With LDA, we obtain for orthorhombic C1 Ge4 Si5 [Imm2] a ΔHf of 0.1 eV/atom.
With PBE, we obtain for tetragonal Bi1 Ga1 Ge1 Se4 [I-4m2] a mean atomic volume of 25 Å³ per atom.
Calculations on rhombohedral Co-Al compound CoAl3 [R-3m] with MACE-MPA-0 (machine-learned potential) yield a mean atomic volume of 14 Å³ per atom.
Calculations on tetragonal Ni-Al compound NiAl2 [I4/mmm] (ε_biax = -1% in the (001) plane) with PBEsol yield an out-of-plane strain ε⊥ for the (001) orientation of 1.479 %.
With revTPSS, we obtain for orthorhombic Ag-In-Sn compound AgIn2Sn [Cmmm] (remark: doubtful) an average band velocity magnitude at EF of 9.564 10⁵ m/s.
Calculations on monoclinic Ge1 O8 Ti2 Zr1 [P2] (uniaxial strain ∥ [010]: +1.5%) with PBE yield a calculated bandgap energy of 2.6 eV.
With PBE+D3, we obtain for NaInCl4 [C2/m] a mean atomic volume of 26 Å³ per atom.
Calculations on Li4GaH4 [I4/m] with PBEsol yield an electronic DOS in a window of about ±0.2 eV centered on the Fermi energy of 0.095 states/eV per atom.
Calculations on hexagonal Lu2InGaSe6 (lutetium indium gallium selenide) [P-6m2] (under 1.5 GPa) with PBEsol yield a mean atomic volume of 26 Å³ per atom.
Calculations on C15 ZrMo2 with PBEsol (remark: without LO-TO splitting) yield a highest Γ-point phonon frequency of 334 cm^-1.
Calculations on orthorhombic Ni-Au-Sn compound Ni3Au3Sn2 [Amm2] with PBEsol yield a calculated density of 13.10 g/cc, an average distance from each atom to its closest neighbor of 2.624 Å, a lattice parameter a of 4.148 Å, a lattice parameter b of 5.589 Å, a length of lattice vector c of 10.99 Å and a mean first-shell distance at the Ni site of 2.628 Å.
With PBEsol, we obtain for trigonal MgMnTe2 (magnesium manganese telluride) [P-3m1] (remark: not the ground state) a mean atomic volume of 25 Å³ per atom.
With PBE, we obtain for L10 PtZn (under 9 GPa) a mean atomic volume of 14 Å³ per atom. As measured, PtZn (P4/mmm) at ambient pressure has a volume of 14.40 Å³/atom (diffraction).
With PBEsol, we obtain for hexagonal Ge1 Si1 [P63/mmc] an average band velocity magnitude at EF of 11.66 10⁵ m/s.
With LDA, we obtain for orthorhombic Cd1 Hg3 S1 Te3 [Pmm2] a mean atomic volume of 31 Å³ per atom.
Calculations on defect chalcopyrite HgAl2S4 with r2SCAN yield a direction-averaged hole mass mh (harmonic mean) of 1.578 m_0.